Computed values

When SbAlAs<sub>2</sub> (P3m1) is calculated with DFT (PBEsol), the theoretical energy gap is 0.00 eV.
We ran DFT (r2SCAN) on V<sub>3</sub>Sb<sub>2</sub> (R-3m) and found that its a-axis lattice constant is 5.491 angstrom, its cell parameter along the c axis is 20.45 angstrom, its density is 7.394 g/cc, its average nearest-neighbor distance is 2.654 angstrom, its minimum first-shell coordination distance d<sub>min</sub> of V is 2.592 angstrom and its longest V bond length in the first coordination shell is 2.899 angstrom. Measurements on V3Sb2 (R-3m) find a = 5.551, c = 20.35 Å (Fe3Sn2 type, X-ray diffraction) and a density of 7.27 g/cm³ (Fe3Sn2 type, X-ray density, X-ray diffraction).
When Cu<sub>3</sub>Ni<sub>2</sub> (R-3m) (uniaxial strain ε = +3% along [0001]) is calculated with DFT (PBEsol), the a-axis lattice constant is 2.464 angstrom, the cell parameter along the c axis is 31.46 angstrom, the density is 9.275 g/cc, the average nearest-neighbor distance is 2.464 angstrom, the minimum first-shell coordination distance d<sub>min</sub> of Cu is 2.464 angstrom and the longest Cu bond length in the first coordination shell is 2.574 angstrom.
When hexagonal Na<sub>3</sub>Sb (P6<sub>3</sub>/mmc) (-1.2% (11-20) biaxial strain) is calculated with GLLB-SC, the theoretical energy gap is 1.98 eV. In experiments on unstrained Na3Sb (α, P63/mmc), the band gap is 1.1 eV.
We ran rev-vdW-DF2 on WHfS4 (P-6m2) (+1.6% biaxial strain in the (0001) plane) and found that its E<sub>strained</sub> − E<sub>unstrained</sub> is 7.056 meV per atom and its direction-averaged in-plane stress σ<sub>ip</sub> (positive for tension) is 3.647 GPa.
When BiBr<sub>3</sub> (P2<sub>1</sub>/c) is calculated with PBE+D3(BJ), the theoretical energy gap is 2.69 eV.
When Ga<sub>2</sub>InSb<sub>3</sub> (R3) is calculated with MACE-MPA-0 (machine-learned potential), the bulk modulus K is 46 GPa.
We ran DFT (LDA) on CuGeO<sub>2</sub> (P4/nmm) and found that its mean atomic volume is 12.5 Å^3/atom.
We ran DFT (PBE) on HfAl<sub>2</sub>PbO<sub>6</sub> (P4/mmm) and found that its mean atomic volume is 10.4 Å^3/atom.
When ordered Hf<sub>0.75</sub>Ti<sub>0.25</sub>N (Pmm2) (uniaxial strain ε = -1.5% along [001]) is calculated with vdW-DF (remark: doubtful), the near-Fermi-level density of states (DOS, window half-width ≈ 0.2 eV) is 0.293 states/eV per atom.
When ordered Hf<sub>0.25</sub>Ti<sub>0.75</sub>O<sub>2</sub> (P-42m) (lattice parameters set to HfZr<sub>3</sub>O<sub>8</sub> values) is calculated with DFT (PBEsol) (remark: without LO-TO splitting), the highest phonon wavenumber at q = 0 (without LO–TO splitting) is 699 cm^-1.
We ran DFT (LDA) on a 2D form of ordered Hf<sub>0.5</sub>Zr<sub>0.5</sub>Se<sub>2</sub> (uniaxial strain ε<sub>xx</sub> = +3%, x ∥ shortest lattice vector) (remark: doubtful: the gap is so narrow that the bands may be inverted) and found that its effective mass of electrons is 0.28 m_e.
We ran PBE+D3(BJ) on Ba<sub>3</sub>Si<sub>2</sub> (P4<sub>3</sub>2<sub>1</sub>2) and found that its bulk modulus K is 34 GPa.
We ran DFT (PBEsol) on Cr<sub>4</sub>ZnCuO<sub>8</sub> (I-4m2) (+2.4% (100) biaxial strain) and found that its total magnetic moment per atom is 0.02 Bohr magnetons per atom.
When ThGe<sub>2</sub> (I4<sub>1</sub>/amd) (-2.25% biaxial strain parallel to (001), zero out-of-plane strain) is calculated with DFT (r2SCAN), the near-Fermi-level density of states (DOS, window half-width ≈ 0.2 eV) is 0.430 states/eV per atom, the E<sub>strained</sub> − E<sub>unstrained</sub> is 15.82 meV per atom and the direction-averaged in-plane stress σ<sub>ip</sub> (positive for tension) is -5.408 GPa.
When Sn<sub>3</sub>Si<sub>3</sub>C<sub>4</sub>Ge<sub>2</sub> (P3m1) is calculated with rev-vdW-DF2, the near-Fermi-level density of states (DOS, window half-width ≈ 0.4 eV) is 0.149 states/eV per atom.
We ran vdW-DF-cx on Zn<sub>2</sub>CdMgO<sub>4</sub> (Amm2) and found that its theoretical energy gap is 0.79 eV.
When AlAsS<sub>4</sub> (Cmmm) is calculated with PBE+rVV10L, the theoretical energy gap is 0.00 eV.
We ran DFT (r2SCAN) on GaScYN<sub>3</sub> (Imm2) and found that its effective mass of electrons is 0.38 m_e.
When In<sub>4</sub>HgMgS<sub>8</sub> (F-43m) is calculated with DFT (r2SCAN), the a-axis lattice constant is 10.87 angstrom, the density is 4.860 g/cc, the average nearest-neighbor distance is 2.547 angstrom, the minimum first-shell coordination distance d<sub>min</sub> of Mg is 2.490 angstrom and the longest Mg bond length in the first coordination shell is 2.490 angstrom.
We ran DFT (PBE) on MgPbGe2N4 (Cm) (at 5 GPa) and found that its a-axis lattice constant is 9.057 angstrom, its b is 5.590 angstrom, its cell parameter along the c axis is 5.192 angstrom, its density is 6.578 g/cc, its average nearest-neighbor distance is 1.924 angstrom and its minimum first-shell coordination distance d<sub>min</sub> of Pb is 2.289 angstrom.
When NbTaC (P3m1) ([1-100] axis strained by +2%, remaining dimensions unchanged) is calculated with DFT (PBEsol), the near-Fermi-level density of states (DOS, window half-width ≈ 0.2 eV) is 0.312 states/eV per atom, the mean Fermi velocity ⟨v<sub>F</sub>⟩ is 3.124 10⁵ m/s, the E<sub>strained</sub> − E<sub>unstrained</sub> is 7.258 meV per atom and the uniaxial stress σ (positive in tension) is 8.794 GPa.
When ThBi (Pm-3m) is calculated with PBEsol+SOC, the near-Fermi-level density of states (DOS, window half-width ≈ 0.2 eV) is 1.136 states/eV per atom and the mean Fermi velocity ⟨v<sub>F</sub>⟩ is 3.369 10⁵ m/s.
When CrTiC<sub>2</sub> (P4/mmm) is calculated with DFT (PBEsol) (remark: doubtful), the Debye temperature from elastic wave velocities is 924.7 K.
We ran GW (G0W0 from PBE) on TaBiPb<sub>2</sub>O<sub>6</sub> (R-3) and found that its theoretical E<sub>g</sub> (direct) is 2.319 eV.
We ran PBE+D3(BJ) on ordered InAs<sub>0.75</sub>P<sub>0.25</sub> (P-43m) and found that its mean atomic volume is 28.1 Å^3/atom.
When Zn<sub>2</sub>Cd<sub>3</sub>MgO<sub>6</sub> (P3m1) is calculated with SevenNet-0 (machine-learned potential) (remark: without LO-TO splitting), the highest phonon wavenumber at q = 0 (without LO–TO splitting) is 548 cm^-1.
We ran revPBE on TiNbCo4 (F-43m) (remark: doubtful: the cell isn't fully relaxed) and found that its ΔE<sub>f</sub> is -0.21 eV/atom.
We ran DFT (PBE) on PbCd<sub>2</sub>O<sub>4</sub> (Pbam) and found that its near-Fermi-level density of states (DOS, window half-width ≈ 0.4 eV) is 0.029 states/eV per atom.
We ran HSE06@PBE on LuKS<sub>2</sub> (R-3m) (+3% (10-10) biaxial strain) and found that its theoretical energy gap is 3.32 eV. Experimentally, LuKS2 (R-3m) has an optical gap of 4.03 eV (at room temperature, by photoluminescence excitation, on Eu-doped single-crystalline platelets).
When MoCuKN<sub>2</sub> (P-4m2) is calculated with SevenNet-l3i5 (machine-learned potential), the mean atomic volume is 16.6 Å^3/atom.
We ran HSE06@PBE on Hg<sub>6</sub>Si<sub>2</sub>O<sub>7</sub> (C2/m) (uniaxial strain ε = -0.8% along [100]) and found that its theoretical energy gap is 2.13 eV.